LuPt5 [P6/mmm]
functional: PET-OMat-S (machine-learned potential)
remark: without LO-TO splitting
top zone-centre optical mode: 246 cm^-1

ordered InP₀.₄As₀.₆ [Imm2]
functional: PBE
remark: without LO-TO splitting
top zone-centre optical mode: 302 cm^-1

ordered AlP₀.₇₅As₀.₂₅ [R3m]
functional: PBE
remark: without LO-TO splitting
top zone-centre optical mode: 447 cm^-1

hcp Rb
functional: PBE
remark: without LO-TO splitting
top zone-centre optical mode: 46 cm^-1

Sb2Te3, sheet, -1.5% biaxial strain in its plane
functional: LDA
remark: without LO-TO splitting
top zone-centre optical mode: 185 cm^-1

TiSiC₂ [P6₃mc]
functional: PET-OMat-S (machine-learned potential)
remark: without LO-TO splitting
top zone-centre optical mode: 765 cm^-1

Mg2Sb [Fm-3m]
functional: PBEsol
remark: without LO-TO splitting
top zone-centre optical mode: 187 cm^-1

NaPt₂S₃ [R-3m]
functional: PET-OMAD-S (machine-learned potential)
remark: without LO-TO splitting
top zone-centre optical mode: 349 cm^-1

HfSi5C6 [P3m1]
functional: PBEsol
remark: without LO-TO splitting
top zone-centre optical mode: 899 cm^-1

SnCdSSe [R3m]
functional: r2SCAN
remark: without LO-TO splitting
top zone-centre optical mode: 197 cm^-1

hexagonal HfB₂, pressure: 8 GPa
functional: PBEsol
remark: without LO-TO splitting
top zone-centre optical mode: 854 cm^-1

SrPtSb [P-6m2]
functional: r2SCAN
remark: without LO-TO splitting
top zone-centre optical mode: 187 cm^-1

zinc-blende Si₀.₅Ge₀.₅
functional: r2SCAN
remark: without LO-TO splitting
top zone-centre optical mode: 413 cm^-1
measured: Si0.5Ge0.5 (diamond-type random alloy, Fd-3m): highest zone-centre phonon = 490 cm⁻¹ (film, 300 K, Raman scattering)

tetragonal SrTiO3 [I4/mcm], -2% biaxial strain in the (001) plane
functional: PBE
remark: without LO-TO splitting
top zone-centre optical mode: 816 cm^-1
measured: unstrained SrTiO3 (cubic perovskite, Pm-3m): highest zone-centre phonon = 544 cm⁻¹ (single crystal, 300 K, infrared ellipsometry)

NaAg₂SbTe₄ [I-42m]
functional: PET-OMAD-S (machine-learned potential)
remark: without LO-TO splitting
top zone-centre optical mode: 179 cm^-1

orthorhombic tridymite (SiO₂) [C222₁]
functional: SevenNet-l3i5+D3(BJ) (machine-learned potential)
remark: without LO-TO splitting
top zone-centre optical mode: 1217 cm^-1
measured: SiO2 (P42/mnm): highest zone-centre phonon = 966.2 cm⁻¹ (Raman)